Simulation summary

Formula & Symmetry & System & Theory & Remark & Result & measured \\
\hline
ordered CaS$_{0.8}$Se$_{0.2}$ & C2/m & under +1.5% shear between [001] and [010] & DFT (PBEsol) & doubtful & electron effective mass 0.39 electron masses & - \\
YScInN$_{3}$ & Imm2 & - & PET-OMAD-S+D3(BJ) (machine-learned potential) & - & shear modulus (Hill average) 108.6 GPa; Young's modulus (Hill average) 272.4 GPa; Poisson's ratio (Hill average) 0.254; longitudinal speed of sound in a polycrystal 7.120 km/s; transverse speed of sound in a polycrystal 4.089 km/s; elastic Debye temperature 584.4 K & - \\
TaNbS$_{5}$ & Pm & - & r2SCAN meta-GGA & - & mean distance from the S site to its first shell of neighbours 2.424 Å & - \\
Hf$_{2}$Ti$_{4}$PtSb & Pm & - & PET-OMat-S (machine-learned potential) & - & formation energy -0.5 eV per atom & - \\
TiCoGe & Pnma & - & r2SCAN meta-GGA & - & volume 14 Å³ per atom & - \\
chalcopyrite CuInTe$_{2}$ & - & - & SCAN & - & computed smallest direct gap 0.265 eV & band gap = 0.96 eV \\
AuBi & P63/mmc & - & HISS+SOC & - & computed band gap 0.0 eV & - \\
MoRhNiAg & P4mm & - & PET-OMat-S (machine-learned potential) & - & lowest optical phonon at the zone centre (negative if imaginary) 99.64 cm⁻¹ & - \\
Ag13In3 & Amm2 & +2% uniaxial strain along [100] & r2SCAN meta-GGA & - & lattice constant a 8.571 Å; lattice constant b 8.241 Å; lattice constant c 8.237 Å; density 9.972 g/cm³; mean distance to the nearest neighbour 2.875 Å; shortest distance from In to its first shell of neighbours 2.859 Å & - \\
TiC & P$\bar{6}$m2 & - & GW (G0W0 from PBE) & - & density of states within about 0.2 eV of the Fermi level 0.165 states/eV per atom & - \\
Mg2Sc2Pt3 & R-3m & - & DFT (PBEsol) & - & formation energy -1.0 eV per atom & - \\
Pb$_{3}$As$_{2}$O$_{8}$ & C2/m & - & rev-vdW-DF2 & doubtful: it relaxed to a cell whose proportions differ from the given one's by over 8% & formation energy -1.4 eV per atom & Pb3As2O8 (phase not stated): formation enthalpy = -1780.2 kJ/mol (single crystal, 298.15 K) \\
Pd$_{5}$GeP & P4/mmm & - & PET-OMAD-S (machine-learned potential) & - & volume 15 Å³ per atom & - \\
Tm$_{2}$O$_{2}$Se & P$\bar{3}$m1 & lattice parameters set to Tm$_{2}$O$_{2}$S values & SCAN+rVV10 & - & largest spin moment on one atom 1.965 μB & - \\
FrLi$_{3}$S$_{2}$ & P$\bar{3}$m1 & - & vdW-DF2 & - & bulk modulus 9 GPa & - \\
Hf$_{2}$Mo$_{3}$N$_{4}$ & P$\bar{3}$m1 & - & DFT (PBEsol) & - & volume 11 Å³ per atom & - \\